Task: estimate the EAM (force field) result for Fe3Co4Pt5 in Pmmm (remark: without LO-TO splitting).
Answer: highest optical phonon frequency at Γ 259 1/cm

Task: estimate the PET-OMat-S (machine-learned potential) result for Mn6PtAl2 in P-62m (remark: without LO-TO splitting).
Answer: highest optical phonon frequency at Γ 344 1/cm

Task: estimate the GGA-PBEsol result for alpha-gallium (-0.5% biaxial strain parallel to (100)) (remark: doubtful: the k-mesh, or the interpolation on it, may be too coarse; without LO-TO splitting).
Answer: highest optical phonon frequency at Γ 240 1/cm
When unstrained Ga (Cmce) is measured, the highest zone-centre phonon is 246 cm⁻¹ (Raman scattering).

Q: What does GFN1-xTB (tight binding) give for B2NP in P3m1 (uniaxially strained by +1% along [0001]) (remark: without LO-TO splitting)?
A: The highest optical phonon frequency at Γ is 919 1/cm.

Task: estimate the MACE-MPA-0 (machine-learned potential) result for PtCu4 in Immm (remark: without LO-TO splitting).
Answer: highest optical phonon frequency at Γ 218 1/cm

Q: What does GGA-PBE give for a sheet of InS (on the lattice of InSe) (remark: without LO-TO splitting)?
A: The highest optical phonon frequency at Γ is 253 1/cm.

Task: estimate the rigid-ion Morse (force field) result for cassiterite (stannic oxide) (under biaxial strain of +1.6% in the (001) plane, other dimensions fixed) (remark: without LO-TO splitting).
Answer: highest optical phonon frequency at Γ 812 1/cm
Experiment gives unstrained SnO2 (P42/mnm) a highest zone-centre phonon of 781 cm⁻¹ (Raman).

Q: What does GGA-PBEsol give for copper gallium oxide in P63/mmc (at the lattice parameters of CuInO2) (remark: without LO-TO splitting)?
A: The highest optical phonon frequency at Γ is 586 1/cm.
Measurements on unstrained CuGaO2 (rhombohedral delafossite, R-3m) find a highest zone-centre phonon of 729 cm⁻¹ (Raman spectroscopy).

Task: estimate the MACE-MPA-0 (machine-learned potential) result for Zr3Nb2Cr3N8 in Pm (remark: without LO-TO splitting).
Answer: highest optical phonon frequency at Γ 500 1/cm

Task: estimate the DFT-LDA result for SnGeO2 in P4/nmm (+4.5% biaxial strain parallel to (001)) (remark: without LO-TO splitting).
Answer: highest optical phonon frequency at Γ 502 1/cm

Q: What does PET-OMat-S (machine-learned potential) give for HfSiC2 in P63mc (remark: without LO-TO splitting)?
A: The highest optical phonon frequency at Γ is 790 1/cm.

Task: estimate the GGA-PBE result for Sn2ZrTiO6 in Amm2 (remark: without LO-TO splitting).
Answer: highest optical phonon frequency at Γ 826 1/cm

Q: What does GGA-PBEsol give for rock-salt NaCl (uniaxially strained by +2% along [001]) (remark: without LO-TO splitting)?
A: The highest optical phonon frequency at Γ is 177 1/cm.
In experiments on NaCl (Fm-3m), the highest zone-centre phonon is 164 cm⁻¹ (film, far-infrared transmission).

Task: estimate the GGA-PBEsol result for wurtzite indium(III) antimonide (remark: without LO-TO splitting).
Answer: highest optical phonon frequency at Γ 175 1/cm
When InSb (zinc blende, F-43m) is measured, the highest zone-centre phonon is 180 cm⁻¹ (Raman spectroscopy).

Task: estimate the PET-OMat-S (machine-learned potential) result for Zn2STe in P3m1 (-0.75% biaxial strain parallel to (11-20)) (remark: without LO-TO splitting).
Answer: highest optical phonon frequency at Γ 280 1/cm

Q: What does PET-MAD-S 1.6 (machine-learned potential) give for InBAl4N6 in P3m1 (remark: without LO-TO splitting)?
A: The highest optical phonon frequency at Γ is 1150 1/cm.

Q: What does SevenNet-0+D3(BJ) (machine-learned potential) give for Bi3TaO7 in P-1 (remark: without LO-TO splitting)?
A: The highest optical phonon frequency at Γ is 803 1/cm.

Q: What does GGA-PBE give for CaF2-type cobalt disilicide (12 GPa) (remark: without LO-TO splitting)?
A: The highest optical phonon frequency at Γ is 369 1/cm.

Q: What does MACE-MPA-0 (machine-learned potential) give for BaRuO2S in P4/mmm (remark: without LO-TO splitting)?
A: The highest optical phonon frequency at Γ is 296 1/cm.

Task: estimate the SevenNet-l3i5 (machine-learned potential) result for PtPd2NiSi4 in Pm (remark: without LO-TO splitting).
Answer: highest optical phonon frequency at Γ 361 1/cm

Task: estimate the PET-MAD-S 1.6 (machine-learned potential) result for half-Heusler MgAuSn (4.5 GPa) (remark: without LO-TO splitting).
Answer: highest optical phonon frequency at Γ 238 1/cm

Task: estimate the PBE+D3(BJ) result for orthorhombic silicon disulfide in Ibam (+0.8% biaxial strain parallel to (001)) (remark: without LO-TO splitting).
Answer: highest optical phonon frequency at Γ 612 1/cm
As measured, unstrained SiS2 (bulk chain structure of edge-sharing tetrahedra, Ibam) has a highest zone-centre phonon of 630 cm⁻¹ (Raman).

Task: estimate the PET-MAD-S 1.6 (machine-learned potential) result for Sc2InB2N5 in Immm (remark: without LO-TO splitting).
Answer: highest optical phonon frequency at Γ 817 1/cm

Q: What does GGA-PBEsol give for InC in Fm-3m (remark: without LO-TO splitting)?
A: The highest optical phonon frequency at Γ is 350 1/cm.

Task: estimate the LAK result for rock-salt calcium sulphide (remark: without LO-TO splitting).
Answer: highest optical phonon frequency at Γ 234 1/cm
When CaS (Fm-3m) is measured, the highest zone-centre phonon is 229 cm⁻¹ (single crystal, infrared reflection).

Task: estimate the GGA-PBEsol result for AgHf2Sb3 in P-4m2 (remark: without LO-TO splitting).
Answer: highest optical phonon frequency at Γ 177 1/cm

Q: What does PBE+D3(BJ) give for 2H-WSe2 in P63/mmc (-4.5% biaxial strain in the (0001) plane) (remark: without LO-TO splitting)?
A: The highest optical phonon frequency at Γ is 315 1/cm.
Experiment gives unstrained WSe2 (P63/mmc) a highest zone-centre phonon of 310 cm⁻¹ (resonant Raman scattering).

Task: estimate the GGA-PBEsol result for Lu2Zr2O7 pyrochlore (remark: without LO-TO splitting).
Answer: highest optical phonon frequency at Γ 774 1/cm

Task: estimate the GGA-PBE result for Sr2ZrPbO6 in P4/mmm (remark: without LO-TO splitting).
Answer: highest optical phonon frequency at Γ 748 1/cm

Q: What does DFT-LDA give for IrRhAl2 in P4/mmm (under biaxial strain of +2% in the (001) plane, other dimensions fixed) (remark: without LO-TO splitting)?
A: The highest optical phonon frequency at Γ is 413 1/cm.

Q: What does SevenNet-l3i5 (machine-learned potential) give for Ge2Si in Fm-3m (at the lattice parameters of Pt2Si) (remark: without LO-TO splitting)?
A: The highest optical phonon frequency at Γ is 273 1/cm.

Task: estimate the SevenNet-l3i5 (machine-learned potential) result for CoAl3 in P42/mnm (remark: without LO-TO splitting).
Answer: highest optical phonon frequency at Γ 427 1/cm